With DFT (PBEsol), we obtain for Cᵢ[0] in tetragonal LaFeRuGe₂ (space group No. 119) (25-atom supercell, referenced to the pure elements) (remark: doubtful: the cells may be in different spin or electronic states, so their differences needn't come from the stated change) a ΔEf of 1.23 eV.
With r2SCAN meta-GGA, we obtain for monoclinic KBiO₂ (space group No. 15) a lattice parameter along the a axis of 7.855 angstrom, a length of lattice vector b of 7.960 angstrom and a c-axis lattice parameter of 5.967 angstrom. When it is measured, a = 7.831, b = 7.909, c = 5.969 Å (single crystal, single-crystal diffraction, on the paper's own axes).
With DFT (PBEsol), we obtain for Te_As (site 4 of 4) in rhombohedral In₆GaP₃As₄ (space group No. 160) (1 out of 16) (remark: doubtful) a substitution energy of 0.34 eV.
Calculations on rhombohedral Hf₃Zr₂V₃N₈ (space group No. 160) with r2SCAN meta-GGA yield an electronic DOS in a window of about ±0.4 eV centered on the Fermi energy of 0.503 states/eV per atom.
With EAM (force field), we obtain for Co4Pt3Pd2Ni (space group P4/mmm) a softest optical mode frequency at q = 0 (negative if unstable) of 43.79 cm^-1.
With HSE06@PBE, we obtain for the (11-20) surface of rhombohedral KO3I (space group R3m) (12.3 Å film) a calculated smallest direct gap of 4.223 eV. As measured, bulk KO3I (P1) has an optical gap of 4.02 eV (single crystal, 298 K, optical absorption edge).
Calculations on S substituting for N (next to 1 As) in Mg2AsN3 (space group Cmc21) (1 in 24) with DFT (PBEsol) (remark: doubtful: the cell isn't fully relaxed) yield a net spin magnetization integrated over the cell of 0.673 μ_B and a largest atomic spin magnetic moment of 0.119 μ_B.
With SOGGA11, we obtain for a neutral vanadium antisite on the ruthenium site in tetragonal VRuCoGa (space group No. 99) (32-atom host supercell) an electronic DOS in a window of about ±0.4 eV centered on the Fermi energy of 0.914 states/eV per atom, a spin polarization P close to the Fermi level of 0.24 %, a net spin magnetization integrated over the cell of 0.251 μ_B and a largest atomic spin magnetic moment of 0.460 μ_B.
With DFT (PBEsol), we obtain for V_Ba[0] in monoclinic Ba₂CN₂Br₂ (space group No. 12) (28-atom supercell, referenced to the pure elements) a ΔEf of 7.96 eV.
Calculations on Cl substituting for Se (site 4 of 4) in Pt3TeSSe4 (space group P3m1) (1 in 16) with r²SCAN+D3(BJ) yield a lattice parameter along the a axis of 3.752 angstrom, a c-axis lattice parameter of 15.68 angstrom, a ⟨dNN⟩ (dopant site, 3-fold coordination) of 2.556 angstrom and a ΔV/V (per-atom volumes) of 0.399 %.
With r²SCAN+rVV10, we obtain for Ga_Cu[0] in tetragonal Hf₂FeIr₂CuGa₂ (space group No. 115) (32-atom supercell, referenced to the pure elements) (remark: doubtful: it includes the strain energy of another functional's geometry) a ΔEf of 0.32 eV.
With r2SCAN meta-GGA, we obtain for Cu2Fe3Al3 (space group Immm) (remark: doubtful: it relaxed to a cell whose proportions differ from the given one's by over 8%) a magnetic moment of 0.29 Bohr magnetons per atom.
With MEAM (force field), we obtain for tetragonal MoPd₃ (space group No. 139) a Voigt–Reuss–Hill shear modulus of 60.23 GPa, a Hill Young's modulus EH of 165.2 GPa, an elastic stiffness constant C11 of 262.1 GPa, an elastic stiffness constant C12 of 186.6 GPa, an elastic stiffness constant C13 of 194.1 GPa and an elastic stiffness constant C33 of 254.4 GPa.
With HSE06 hybrid DFT, we obtain for the (100) surface of SrMgSn (space group Pnma) (8.1 Å film) an E_vac − E_VBM of 4.15 eV.
With DFT (PBEsol), we obtain for the (100) surface of La6AgGa (space group I4/mmm) (5.3 Å film) a work function of 3.07 eV.
With r²SCAN+SOC, we obtain for monoclinic La₂Ag₂O₅ (space group No. 12) a calculated electronic band gap of 0.00 eV.